Calculated properties

Crystal & Symmetry & System & Functional & Remark & Result & experimental value \\
\hline
rock-salt ScSb & Fm-3m & - & SCAN & - & N(E) within ~0.2 eV of EF 0.157 states/eV per atom; average vF 6.960 10⁵ m/s; direction-averaged Drude plasma frequency 2.845 eV; directionally averaged resistivity–mean free path product 43.87 10⁻¹⁶ Ω m² & - \\
PbGeC2 & P-4m2 & - & r2SCAN & - & atomic volume 14.9 Å^3/atom & - \\
Hf4CN3 & Pm-3m & - & PBEsol & - & N(E) within ~0.2 eV of EF 0.259 states/eV per atom & - \\
ScCdGe & P63mc & on the lattice of ScAuGe & r2SCAN & - & N(E) within ~0.2 eV of EF 0.497 states/eV per atom & - \\
Hf3Sn3N8 & P-6 & - & r2SCAN & - & lowest zone-center optical phonon frequency (negative if imaginary) 53.43 cm^-1 & - \\
Ca2Mn2N & P4/mmm & +1% (001) biaxial strain & PBE & - & net magnetic moment μ 0.00 μ_B/atom & - \\
GaAl2P3 & P3m1 & with the lattice vectors of GaAl2As3 & PBE & - & lowest zone-center optical phonon frequency (negative if imaginary) 88.08 cm^-1 & - \\
TiSiC2 & P3m1 & - & AM05 & doubtful & directional harmonic mean hole mass ⟨1/mh*⟩⁻¹ 1.307 mₑ & - \\
TaNbN2 & Pm & -1% uniaxial strain along [100] & r2SCAN & - & N(E) within ~0.4 eV of EF 0.121 states/eV per atom; E_strain 1.684 meV atom⁻¹; uniaxial tensile stress (negative in compression) -4.441 GPa & - \\
Ga2AlAs3 & P3m1 & ε = +2% along [11-20], all other strain components zero & GW (G0W0@PBE) & - & calculated direct gap Eg,dir 0.941 eV & - \\
InGa2Sb3 & Imm2 & - & rev-vdW-DF2 & without LO-TO splitting & highest-frequency Γ mode without LO–TO splitting 201 cm^-1 & - \\
MgCu2-type SrPt2 & - & - & PBE & - & atomic volume 20.4 Å^3/atom & - \\
Hf3ZrN4 & C2/m & +1.5% uniaxial strain along [010] & PET-OMat-S (machine-learned potential) & - & atomic volume 11.8 Å^3/atom & - \\
Ti3AlSi2 & P63/mmc & - & PET-MAD-S 1.6 (machine-learned potential) & - & atomic volume 17.0 Å^3/atom & - \\
tungsten trioxide (WO3) & Pm-3m & +0.75% (110) biaxial strain & PBEsol & - & atomic volume 13.9 Å^3/atom & unstrained WO3 (P21/c): volume 13.22 Å³/atom (diffraction) \\
ordered Zn0.875Hg0.125S & P3m1 & - & MACE-MPA-0 (machine-learned potential) & - & lowest zone-center optical phonon frequency (negative if imaginary) 43.61 cm^-1 & - \\